Simulation summary

Compound  Symmetry  observed  Functional  Remark  Result
SnAu$_{3}$P$_{7}$  P2$_{1}$/m  -  r²SCAN  -  ε$_{inf}$ 19.3; ionic contribution to the dielectric constant 1.68; refractive index 4.40; Δn 0.412; sub-bandgap reflectance 0.396; electronic polarizability α$_{e}$ 43.9 Å³ per formula unit
CaSiN$_{2}$ (calcium silicon nitride)  I$\bar{4}$2d  -  HSE06  -  ε$_{inf}$ 4.45; refractive index 2.11; Δn 0.024; sub-bandgap reflectance 0.127; electronic polarizability α$_{e}$ 6.12 Å³ per formula unit
MgZrF$_{6}$ (magnesium fluorozirconate)  Fm$\bar{3}$m  -  r²SCAN  has imaginary modes  ε$_{inf}$ 1.96; ionic contribution to the dielectric constant 3.44; refractive index 1.40; Δn 0.000; sub-bandgap reflectance 0.028; electronic polarizability α$_{e}$ 7.33 Å³ per formula unit
MoNb$_{12}$O$_{33}$  P1  -  r²SCAN  -  ε$_{inf}$ 5.12; ionic contribution to the dielectric constant 40.1; refractive index 2.26; Δn 0.033; sub-bandgap reflectance 0.150; electronic polarizability α$_{e}$ 88.1 Å³ per formula unit
Cs2Mn3Te4  Ibam  -  HSE06  -  ε$_{inf}$ 5.13; refractive index 2.27; Δn 0.131; sub-bandgap reflectance 0.150; electronic polarizability α$_{e}$ 43.2 Å³ per formula unit
Ba(O$_{2}$)$_{2}$ (barium superoxide)  P2$_{1}$/c  -  r2SCAN and HSE06  -  ε$_{inf}$ 2.61; ionic contribution to the dielectric constant 5.09; refractive index 1.62; Δn 0.173; sub-bandgap reflectance 0.055; electronic polarizability α$_{e}$ 7.08 Å³ per formula unit
ErCuS2  Pnma  -  r²SCAN  -  ε$_{inf}$ 7.12; ionic contribution to the dielectric constant 7.29; refractive index 2.67; Δn 0.175; sub-bandgap reflectance 0.207; electronic polarizability α$_{e}$ 12.9 Å³ per formula unit
Er$_{2}$SrS$_{4}$  Pnma  -  HSE06  -  ε$_{inf}$ 5.28; refractive index 2.30; Δn 0.066; sub-bandgap reflectance 0.155; electronic polarizability α$_{e}$ 23.6 Å³ per formula unit
Ca$_{2}$SrAs$_{2}$  P$\bar{3}$m1  -  HSE06  -  ε$_{inf}$ 6.37; refractive index 2.52; Δn 0.081; sub-bandgap reflectance 0.187; electronic polarizability α$_{e}$ 23.1 Å³ per formula unit
Cu2MgGeTe4  I-42m  -  r2SCAN and r2SCAN+rVV10  -  ε$_{inf}$ 12.4; ionic contribution to the dielectric constant 1.50; refractive index 3.52; Δn 0.317; sub-bandgap reflectance 0.311; electronic polarizability α$_{e}$ 42.4 Å³ per formula unit
Sr8RhSi2O14  C2  -  r2SCAN and HSE06  -  ε$_{inf}$ 3.46; refractive index 1.86; Δn 0.028; sub-bandgap reflectance 0.090; electronic polarizability α$_{e}$ 39.1 Å³ per formula unit; maximum polar-mode LO frequency ω$_{LO}$ 973 cm^-1
TlCs$_{2}$Cl$_{5}$  Pnma  -  HSE06  -  ε$_{inf}$ 3.08; refractive index 1.75; Δn 0.024; sub-bandgap reflectance 0.075; electronic polarizability α$_{e}$ 25.0 Å³ per formula unit
tetragonal strontium hafnium oxide  I4/mcm  -  HSE06  -  ε$_{inf}$ 3.88; refractive index 1.97; Δn 0.025; sub-bandgap reflectance 0.107; electronic polarizability α$_{e}$ 8.00 Å³ per formula unit
Rh2O3(II)-type Fe2O3  Pbcn  Fe2O3 (R-3c): electronic permittivity 6.7 (single crystal, along c, infrared reflectivity); Fe2O3 (hematite, R-3c): refractive index 2.9 (visible light, approximate average value), size of the birefringence 0.28 (at 589 nm, uniaxial negative)  PBEsol+U  -  ε$_{inf}$ 9.54; ionic contribution to the dielectric constant 22.2; refractive index 3.09; Δn 0.237; sub-bandgap reflectance 0.261; electronic polarizability α$_{e}$ 8.64 Å³ per formula unit
Mo$_{2}$Ca$_{2}$SrBa$_{3}$O$_{12}$  P$\bar{4}$m2  -  r²SCAN  has imaginary modes  ε$_{inf}$ 4.41; refractive index 2.10; Δn 0.000; sub-bandgap reflectance 0.126; electronic polarizability α$_{e}$ 37.0 Å³ per formula unit; maximum polar-mode LO frequency ω$_{LO}$ 812 cm^-1
C$_{4}$H$_{4}$O$_{4}$N$_{2}$  P2$_{1}$/c  -  HSE06  -  ε$_{inf}$ 3.10; refractive index 1.76; Δn 0.627; sub-bandgap reflectance 0.076; electronic polarizability α$_{e}$ 13.6 Å³ per formula unit
cubic indium digermanate  -  -  r²SCAN  -  ε$_{inf}$ 4.30; ionic contribution to the dielectric constant 15.5; refractive index 2.07; Δn 0.000; sub-bandgap reflectance 0.122; electronic polarizability α$_{e}$ 14.4 Å³ per formula unit
γ-calcium orthosilicate  Pnma  refractive index 1.654 (γ, at 589 nm, greatest principal value), size of the birefringence 0.012 (γ)  HSE06  -  ε$_{inf}$ 2.71; refractive index 1.65; Δn 0.021; sub-bandgap reflectance 0.060; electronic polarizability α$_{e}$ 8.31 Å³ per formula unit
Ca$_{3}$Cu$_{3}$As$_{4}$O$_{16}$  P2$_{1}$/c  -  r2SCAN and HSE06  -  ε$_{inf}$ 3.12; ionic contribution to the dielectric constant 11.0; refractive index 1.77; Δn 0.072; sub-bandgap reflectance 0.077; electronic polarizability α$_{e}$ 33.9 Å³ per formula unit
BaCu2SiSe3S  P1  -  r2SCAN and r2SCAN+rVV10  -  ε$_{inf}$ 6.39; ionic contribution to the dielectric constant 7.10; refractive index 2.53; Δn 0.412; sub-bandgap reflectance 0.188; electronic polarizability α$_{e}$ 29.4 Å³ per formula unit
MoO2Br2  Cc  -  r2SCAN and r2SCAN+rVV10  -  ε$_{inf}$ 5.32; ionic contribution to the dielectric constant 2.12; refractive index 2.31; Δn 0.264; sub-bandgap reflectance 0.156; electronic polarizability α$_{e}$ 15.8 Å³ per formula unit
GaCu$_{2}$BS$_{4}$  I$\bar{4}$  -  r²SCAN  -  ε$_{inf}$ 7.51; ionic contribution to the dielectric constant 2.00; refractive index 2.74; Δn 0.011; sub-bandgap reflectance 0.217; electronic polarizability α$_{e}$ 21.3 Å³ per formula unit
CuAlO(AsO4)  P21/c  refractive index 1.722 (at 589 nm, greatest principal value)  HSE06  -  ε$_{inf}$ 2.88; refractive index 1.70; Δn 0.091; sub-bandgap reflectance 0.067; electronic polarizability α$_{e}$ 9.56 Å³ per formula unit
ErTlTe$_{2}$  R$\bar{3}$m  -  HSE06  -  ε$_{inf}$ 8.68; refractive index 2.95; Δn 0.118; sub-bandgap reflectance 0.243; electronic polarizability α$_{e}$ 23.0 Å³ per formula unit